First-principles data

crystal	symmetry	case	method	remark	result	measured
D022 TaAl₃	-	-1% strain applied along the [110] axis	PET-OMat-S (machine-learned potential)	-	strain energy per atom 1.387 meV per atom; uniaxial normal stress (compression negative) -2.770 GPa	-
HfSe2	Fm-3m	-	DFT (LDA)	-	volume per atom 22 Å3/atom	-
rock-salt CrN	Fm-3m	-	PET-OMat-S (machine-learned potential)	not the ground state	bulk modulus 200 GPa	bulk modulus 257 GPa (powder, 300 K, synchrotron X-ray diffraction in a large-volume press)
Ga4AlAsPSb3	Cm	-3% uniaxial strain along [001]	DFT-PBE	-	harmonic mean of the directional hole effective masses 0.284 mₑ; strain energy per atom 7.974 meV per atom; uniaxial normal stress (compression negative) -3.169 GPa	-
CdZn₅S₅Te	P3m1	-	MACE-MPA-0 (machine-learned potential)	-	Voigt–Reuss–Hill shear modulus 20.23 GPa; Young's modulus (Voigt–Reuss–Hill average) 54.27 GPa; second-order elastic constant C11 84.70 GPa; second-order elastic constant C12 42.31 GPa; second-order elastic constant C13 37.26 GPa; second-order elastic constant C33 114.4 GPa	-
CdMnTe₂	R3m	-0.75% strain applied along the [112̄0] axis	DFT-PBE	not the ground state	volume per atom 34 Å3/atom	-
PbSi₇C₄Ge₄	P3m1	P = 5 GPa	DFT-PBE	-	electronic density of states near the Fermi level (within about 0.4 eV) 0.276 states/eV per atom	-
SiZr₂GeO₈	P4̄m2	-	DFT-PBEsol	-	electron effective mass 0.30 mₑ	-
TlI	-	atomically thin sheet, +3% in-plane biaxial strain	rev-vdW-DF2	-	CBM depth below vacuum 2.8 eV	-
Cs₃Rb₂Br₂I₃	I4/mmm	+2.4% strain applied along the [001] axis	DFT-PBE	-	computed min. direct gap 3.754 eV	-
V₄GaTe₈	F4̄3m	-	DFT-HSE06	-	highest spin moment of any atom 2.107 μB	-
Al₂NP	P6̄m2	-	r²SCAN+rVV10	-	computed min. direct gap 1.017 eV	-